Computed values

Ti2Ru7 intermetallic (space group Fmmm), on the lattice of Ti2Co7 by BEEF-vdW => computed band gap 0.0 eV
Pd3Si4 (palladium silicide) (space group R-3m) by HSE => computed band gap 0.0 eV
C2H18CdN2O12S2 (space group P-1), at 1 GPa by evGW0@r2SCAN => computed band gap 8.3 eV
molybdenum disulfide (MoS2) (space group P-6m2), at 2 GPa by HSE => computed band gap 1.4 eV
cesium lead bromide (CsPbBr3) (space group Cmcm), -2% uniaxial strain along [100] by HSE => computed band gap 3.7 eV
MgZrPd2 intermetallic (space group Fm-3m) by HSE03 => computed band gap 0.0 eV
NiGe4 (nickel germanide) (space group P3_121), +1% biaxial strain in the (0001) plane by WC => computed band gap 0.0 eV
Pd4Zn3Al intermetallic (space group I4/mmm) by GGA-PBEsol => computed band gap 0.0 eV
CdZnSSe (space group P6_3mc) by HSE => computed band gap 2.2 eV; vs experimental value: Cd0.5Zn0.5S0.5Se0.5 (wurtzite, P63mc): band gap = 2.43 eV (film, 300 K, optical transmission)
Zr2SbP (space group P6_3/mmc) by LAK => computed band gap 0.0 eV
Fe2AgAl3 intermetallic (space group P4/mmm) by HSE03 => computed band gap 0.0 eV
Pb2LaNbO6 (lead lanthanum niobium oxide) (space group C2/m) by evGW@r2SCAN (remark: doubtful: the k-mesh, or the interpolation on it, may be too coarse) => computed band gap 2.8 eV
palmierite-type Ba3Nb2O8, +1% biaxial strain in the (0001) plane by revTPSS => computed band gap 4.8 eV
ReNiSn intermetallic (space group F-43m), on the lattice of MnNiSn by WC => computed band gap 0.0 eV
TiTaRe2Mo2 intermetallic (space group Imm2), at 10 GPa by GGA-PBEsol => computed band gap 0.0 eV
LaFe2Zn2C (lanthanum iron zinc carbide) (space group P4/mmm) by HSE12 => computed band gap 0.0 eV
Ta4SnC2As (space group P-6m2) by r2SCAN+SOC => computed band gap 0.0 eV
Pb4Mg2Se5Te (space group P-3m1), +2.4% biaxial strain in the (11-20) plane by AK13 => computed band gap 1.3 eV
Cs2GeClBr3 (space group Immm), -3% biaxial strain in the (001) plane by HSE => computed band gap 1.7 eV
hexagonal tungsten trioxide (space group P6/mmm), +2.25% shear strain between [1-100] and [0001] by DD-PBE0 => computed band gap 1.5 eV; vs experimental value: WO3 (hexagonal, P6/mmm): band gap = 2.74 eV (nanostructure, UV-vis diffuse reflectance)
FeCoNi6 intermetallic (space group Cmcm), -0.5% biaxial strain in the (010) plane by PBEsol+DMFT => computed band gap 0.0 eV
Y2ScGaN4 (space group C2) by HSE => computed band gap 1.7 eV
BiN2F5 (space group Immm) by evGW0@r2SCAN => computed band gap 7.2 eV
In5AlP4Sb2 (space group Cm), +1% uniaxial strain along [010], other dimensions held by vdW-DF-C09 => computed band gap 0.0 eV